{"compound": "C12H24MnN6O2S4", "space_group": "P21/c", "system": "at 4 GPa", "method": "Hartree-Fock", "largest spin moment on one atom [μB]": 4.550}
{"compound": "CoGeO3 (cobalt metagermanate)", "space_group": "R32, no. 155", "system": "ferromagnetic order", "method": "hybrid DFT (HSE06)", "largest spin moment on one atom [μB]": 2.651, "measured": "CoGeO3 (C2/c): ordered moment 2.86 μB (single crystal, for Co, 3 K, single-crystal neutron diffraction)"}
{"compound": "Rb2MoOCl5", "space_group": "I4mm", "system": "+2% biaxial strain in the (110) plane", "method": "DFT (r2SCAN)", "largest spin moment on one atom [μB]": 0.876, "energy relative to the unstrained cell [meV/atom]": 1.143, "mean in-plane stress, positive in tension [GPa]": 0.387}
{"compound": "NaFeSb2O6", "space_group": "R3, no. 146", "method": "hybrid DFT (HSE06)", "remark": "not the ground state", "largest spin moment on one atom [μB]": 4.174}
{"compound": "rutile NiF2", "space_group": "P42/mnm", "method": "PBEsol+SOC", "largest spin moment on one atom [μB]": 1.586, "largest orbital moment on one atom, in size [μB]": 0.158, "measured": "ordered moment 2 μB (rutile, for Ni)"}
{"compound": "neptunium selenide Np2Se5", "space_group": "P4_2/nmc, no. 137", "method": "DFT (PBEsol)", "remark": "doubtful: the k-mesh, or the interpolation on it, may be too coarse", "largest spin moment on one atom [μB]": 3.197}
{"compound": "intermetallic Co2Pt", "space_group": "Cmcm, no. 63", "system": "ferromagnetic alignment", "method": "DFT (r2SCAN)", "largest spin moment on one atom [μB]": 2.084}
{"compound": "manganese nickel germanide MnNiGe", "space_group": "P6_3/mmc, no. 194", "system": "up-down-up-down spin configuration", "method": "hybrid DFT (HSE06)", "largest spin moment on one atom [μB]": 3.869}
{"compound": "sodium molybdenum indium fluoride NaMoIn2F6", "space_group": "P4/mmm, no. 123", "system": "P4/mmm-ordered, unlike-pair fraction 67%", "method": "hybrid DFT (HSE06)", "largest spin moment on one atom [μB]": 2.588, "energy relative to the Fm-3m order [meV/atom]": 64.70}
{"compound": "barium praseodymium aluminum oxide BaPrAlO4", "space_group": "Cmcm, no. 63", "method": "DFT (r2SCAN)", "largest spin moment on one atom [μB]": 1.846, "energy relative to the I4mm order [meV/atom]": -0.518}
{"compound": "BaMnAs2O8", "space_group": "C2/m, no. 12", "method": "DFT (r2SCAN)", "largest spin moment on one atom [μB]": 2.797}
{"compound": "intermetallic VSn4", "space_group": "I-42m, no. 121", "system": "+2% [100] uniaxial strain, lateral dimensions fixed", "method": "DFT (PBEsol)", "remark": "doubtful", "largest spin moment on one atom [μB]": 1.329}
{"compound": "EuB6 (europium hexaboride)", "space_group": "Pm-3m, no. 221", "method": "hybrid DFT (HSE06)", "largest spin moment on one atom [μB]": 6.663}
{"compound": "Pb2FeTaO6 (lead iron tantalate)", "space_group": "P4/mmm, no. 123", "system": "(110) in-plane biaxial strain of -3.6%, no out-of-plane cell relaxation", "method": "LDA+U", "remark": "not the ground state", "largest spin moment on one atom [μB]": 4.183, "measured": "unstrained Pb2FeTaO6 (alloy, R3m): ordered moment 3.08 μB (for Fe, 10 K, neutron powder diffraction)"}
{"compound": "SrMnIn3", "space_group": "Pm-3m", "method": "PBE0-1/3", "largest spin moment on one atom [μB]": 4.000}
{"compound": "MnC18N5H16O4", "space_group": "P-1, no. 2", "system": "uniaxial [001] strain of +3%", "method": "r²SCAN+rVV10", "largest spin moment on one atom [μB]": 3.356}
{"compound": "TlCdCrBr6", "space_group": "P312", "method": "rMS-RPBEl", "largest spin moment on one atom [μB]": 2.985}
{"compound": "CrFCl2", "space_group": "Immm", "method": "HSE12", "largest spin moment on one atom [μB]": 2.938}
{"compound": "LiLa2RuO6", "space_group": "C2/m", "method": "BLYP+SOC", "largest spin moment on one atom [μB]": 1.873, "largest orbital moment on one atom, in size [μB]": 0.021, "measured": "LiLa2RuO6 (P21/c): ordered moment 2.2 μB (powder, for Ru, neutron diffraction)"}
{"compound": "EuCuTeF", "space_group": "P4/nmm, no. 129", "method": "DFT (r2SCAN)", "largest spin moment on one atom [μB]": 6.837}
{"compound": "EuFCl", "space_group": "P4/nmm", "system": "+1% uniaxial strain along [001]", "method": "DFT (r2SCAN)", "largest spin moment on one atom [μB]": 6.598, "energy relative to the unstrained cell [meV/atom]": 0.199, "uniaxial stress, positive in tension [GPa]": 0.526}
{"compound": "Pr2Zr2O5S2", "space_group": "I4/mmm, no. 139", "system": "(001) plane strained biaxially by +3%", "method": "DFT (PBEsol)", "largest spin moment on one atom [μB]": 1.910, "energy relative to the unstrained cell [meV/atom]": 18.26, "mean in-plane stress, positive in tension [GPa]": 5.781}
{"compound": "RuF2Br2", "space_group": "Cmmm, no. 65", "method": "DFT (LDA)", "remark": "not the ground state", "largest spin moment on one atom [μB]": 1.157}
{"compound": "Cu2MnSiS3Se", "space_group": "Cm, no. 8", "method": "optPBE-vdW", "largest spin moment on one atom [μB]": 4.172}